DFT results

| compound | space group | case | functional | remark | result | lab value |
|---|---|---|---|---|---|---|
| Br3IMo2O2 | P1 | - | TM | doubtful | net magnetic moment 0.31 μB/atom | - |
| barium trisulfide | P-42_1m | - | AM05 | - | calculated band gap 1.43 eV | BaS3 (P-421m): band gap 2.6 eV (film, 295 K, optical transmission) |
| In3Ni2 | P-3m1 | uniaxial strain ε = -0.8% along [11-20] | r²SCAN | - | volume 17.5 Å³/atom | unstrained In3Ni2 (P-3m1): volume 17.65 Å³/atom (diffraction) |
| AlCu2GaSe4 | I-4 | +3.6% [110]/[001] shear strain | DD-r2SCANH | - | calculated smallest direct gap 1.779 eV | - |
| TiSiC2 | P3m1 | at 3 GPa | DD-r2SCANH | - | calculated band gap 1.55 eV | - |
| Ge3HfMg2O10 | Cm | - | GGA-PBEsol | - | static dielectric constant 12.5 | - |
| ordered MoSi0.5Ge1.5 | Amm2 | - | GGA-PBEsol | - | phonon-limited resistivity at 300 K 26.3 μΩ cm | - |
| rubidium dichloroiodate | R-3m | - | GGA-PBEsol | - | lowest optical phonon at the zone centre (negative if imaginary) 27.19 cm⁻¹; mean electronic relative permittivity 3.481; long-wavelength refractive index (mean over directions) 1.866; birefringence (extraordinary less ordinary index) 0.496 | - |
| AuLiTlY | F-43m | - | HSE06 | doubtful: the gap is so narrow that the bands may be crossed or inverted | calculated band gap 0.12 eV | - |
| In6Sb3SeTe2 | C2/m | - | TPSS | - | density of states within about 0.4 eV of the Fermi level 0.370 states/eV per atom | - |
| Sn4SSe3 | Pmmm | - | r²SCAN | - | volume 26.6 Å³/atom | - |
| PtSSe3Ti | Pm | - | HSE06+D3(BJ) | - | calculated band gap 0.24 eV | - |